Computed values

formula & space group & system & method & result & experiment \\
\hline
Ru5NiGe3Si3 & Imm2 & +1.6% uniaxial strain along [010] & PBEsol+SOC & density of states within about 0.4 eV of the Fermi level 0.428 states/eV per atom & - \\
NbV4C3 & P63/mmc & at 5 GPa & PBEsol & density of states within about 0.4 eV of the Fermi level 0.595 states/eV per atom & - \\
Ti2V4TaNbSi8 & Amm2 & - & PBEsol & density of states within about 0.4 eV of the Fermi level 0.613 states/eV per atom & - \\
Ba3Au2 & R-3 & +1% biaxial strain in the (0001) plane & r2SCAN+SOC & density of states within about 0.4 eV of the Fermi level 0.826 states/eV per atom & - \\
HfNbTi2O8 & Cmmm & - & optB88-vdW & density of states within about 0.4 eV of the Fermi level 0.485 states/eV per atom; spin polarisation near the Fermi level 30.16 %; largest spin moment on one atom 0.274 μB & - \\
PdCrO2 & C2/m & -1% biaxial strain in the (001) plane & PBEsol & density of states within about 0.4 eV of the Fermi level 0.329 states/eV per atom; largest spin moment on one atom 2.499 μB; energy relative to the unstrained cell 2.047 meV/atom; mean in-plane stress, positive in tension -2.697 GPa & PdCrO2 (R-3m): ordered moment 2.2 μB (for Cr, at 2 K, by neutron diffraction, on a single crystal) \\
Ta4Co7Cu & C2/m & -1% biaxial strain in the (100) plane & AM05 & density of states within about 0.4 eV of the Fermi level 1.333 states/eV per atom; energy relative to the unstrained cell 4.209 meV/atom; mean in-plane stress, positive in tension -5.750 GPa & - \\
HfW3Mo2N6 & P-3m1 & at 4 GPa & r2SCAN & density of states within about 0.4 eV of the Fermi level 0.369 states/eV per atom & - \\